Benchmark for C2H6N3O4PS (Cc)

Volume. Calculations give 10.42 Å³/atom with r²SCAN+rVV10. Measurements give 10.65 Å³/atom (120 K, diffraction).